Simulation summary

KCa(CO3)F (space group #187) was studied in r2SCAN, where its calculated band gap equals 4.97 eV. Within HSE06, Cs2ThB6O12 (space group R-3) is found to have a calculated band gap of 7.15 eV. Within PBE, UCr2Si2 (space group #139) is found to have a calculated band gap of 0.00 eV. Within HSE06, Th2N2S (space group P-3m1) is found to have a calculated band gap of 2.40 eV. PbCuI3 (space group #156) was studied in HSE06, where its calculated band gap equals 2.11 eV. Within DD-r²SCANH, CaTi(BO3)2 (space group #148) is found to have a calculated band gap of 6.13 eV. Al4CON2 (space group I-4) was studied in HSE06, where its calculated band gap equals 2.98 eV. orthorhombic LiMgN was studied in r2SCAN, where its calculated band gap equals 2.96 eV. When LiMgN (alloy, Fm-3m) is measured, the band gap is 3.3 eV. 2H-CdI2 was studied in DD-r²SCANH with spin-orbit coupling, where its calculated band gap equals 3.71 eV. In the lab, it shows a band gap of 3.48 eV (an indirect gap, at 77 K, by optical absorption, on a single crystal). Within HSE06+D3, Pb2HfO6 (space group #60) is found to have a calculated band gap of 2.36 eV. Within r²SCAN+U, Cs3MnCrO8 (space group #160) is found to have a calculated band gap of 1.12 eV. RbSnBr3 (space group Cmc21) was studied in HSE06, where its calculated band gap equals 2.64 eV. CsCl-type RuSi (space group Pm-3m) was studied in PBE, where its calculated band gap equals 0.00 eV. In experiments on RuSi (P213), the band gap is 0.31 eV (activated resistivity). YbPtAl (space group #62) was studied in r2SCAN, where its calculated band gap equals 0.00 eV. RbCdCl3 (space group Pnma) was studied in r²SCAN+rVV10, where its calculated band gap equals 4.33 eV. Na2SO3 (space group #147) was studied in r2SCAN, where its calculated band gap equals 5.40 eV.